{"formula": "K2CP2", "sg": "C2/m", "xc": "LAK", "E_form [eV atom⁻¹]": -0.3}
{"formula": "InSiS3", "sg": "P-31m", "xc": "MACE-MPA-0+D3(BJ) (machine-learned potential)", "remark": "without LO-TO splitting", "top zone-centre optical mode [cm^-1]": 574}
{"formula": "Na3NbS2Se2", "sg": "Cmm2", "case": "on the lattice of Ag3NbS2Se2", "xc": "PBEsol", "average nearest-neighbor distance [angstrom]": 2.390, "⟨d_NN⟩ (Na site, 4-fold coordination) [angstrom]": 2.531}
{"formula": "VPt2SSe5", "sg": "P3m1", "xc": "PBEsol", "remark": "doubtful: it includes the strain energy of another functional's geometry", "E_form [eV atom⁻¹]": -0.5}
{"formula": "RuFeCoGa", "sg": "F-43m", "xc": "MACE-MPA-0 (machine-learned potential)", "E_form [eV atom⁻¹]": -0.2}
{"formula": "Ga4Al3Sb4As3", "sg": "Imm2", "xc": "HSEsol+SOC", "calculated minimum direct energy gap [eV]": 0.909}
{"formula": "Zr2SiC", "sg": "P6_3/mmc", "xc": "r²SCAN+SOC", "near-Fermi-level density of states (DOS, window half-width ≈ 0.2 eV) [states/eV per atom]": 0.359}
{"formula": "RbPtO6I", "sg": "P312", "xc": "r2SCAN", "E_form [eV atom⁻¹]": -0.9}
{"formula": "CuHg2GaSe3S", "sg": "Cm", "case": "Cm order with 50% unlike pairs", "xc": "HSE06", "calculated E_gap [eV]": 0.5}
{"formula": "Ir3Fe", "sg": "Cmcm", "case": "-1% biaxial strain in the (001) plane", "measured": "unstrained Ir3Fe (chengdeite, Pm-3m): density 19.3 g/cm³ (X-ray density)", "xc": "PBEsol", "cell length a [angstrom]": 5.326, "lattice parameter b [angstrom]": 9.204, "c-axis lattice parameter [angstrom]": 4.305, "mass density [g/cc]": 19.91, "average nearest-neighbor distance [angstrom]": 2.618, "shortest center-to-vertex distance in the Ir coordination polyhedron [angstrom]": 2.614}
{"formula": "TiSnZrS6", "sg": "P-31c", "xc": "LDA", "remark": "doubtful: it includes the strain energy of another functional's geometry", "E_form [eV atom⁻¹]": -1.2}
{"formula": "W2VTe4Se2", "sg": "P3m1", "xc": "HSE06", "largest on-site spin moment [μB]": 1.398}
{"formula": "MnCo2Pb", "sg": "Fm-3m", "case": "+1.5% uniaxial strain along [001]", "xc": "PBEsol", "mass density [g/cc]": 11.63, "average nearest-neighbor distance [angstrom]": 2.602, "shortest center-to-vertex distance in the Co coordination polyhedron [angstrom]": 2.602, "largest Co–ligand distance in the first coordination shell [angstrom]": 2.602, "mean transverse strain ε_trans [%]": -0.590}
{"formula": "ordered InO3Br0.5Cl0.5", "sg": "R3m", "xc": "r2SCAN", "bulk elastic modulus [GPa]": 20}
{"formula": "Ag3AsO4", "sg": "P-43n", "measured": "volume 14.31 Å³/atom (diffraction)", "xc": "SG4", "V/N [Å^3/atom]": 14}
{"formula": "ScMnF5", "sg": "C2/c", "xc": "PBEsol", "total magnetic moment per atom [μB per atom]": 0.7}
{"formula": "Pd4NiAgSn2", "sg": "P4/nmm", "case": "on the lattice of Pd4AgAuSn2", "xc": "WC", "near-Fermi-level density of states (DOS, window half-width ≈ 0.4 eV) [states/eV per atom]": 0.616}
{"formula": "Cu2FeAlO4", "sg": "P312", "xc": "MACE-MPA-0 (machine-learned potential)", "V/N [Å^3/atom]": 11}
{"formula": "CaLa2O4", "sg": "Fd-3m", "xc": "PBEsol", "bulk elastic modulus [GPa]": 96}
{"formula": "Y3GaO6", "sg": "Cmc21", "case": "at 10 GPa", "xc": "HLE17", "effective mass of electrons [mₑ]": 0.64}
{"formula": "Sb3Ga3P2As4", "sg": "P3m1", "xc": "r2SCAN", "remark": "doubtful: it relaxed to a cell whose proportions differ from the given one's by over 8%", "near-Fermi-level density of states (DOS, window half-width ≈ 0.4 eV) [states/eV per atom]": 0.269}
{"formula": "Fe2YO", "sg": "Imma", "case": "-1% uniaxial strain along [010]", "xc": "r2SCAN", "calculated E_gap [eV]": 0.0}
{"formula": "Mo2S3", "sg": "P21/m", "case": "+2.25% biaxial strain in the (001) plane", "xc": "r2SCAN", "energy difference ΔE with respect to the unstrained lattice [meV/atom]": 8.683, "average in-plane stress (tensile positive) [GPa]": 3.849}
{"formula": "La4Ag2PbGa", "sg": "R-3m", "xc": "r2SCAN", "V/N [Å^3/atom]": 29}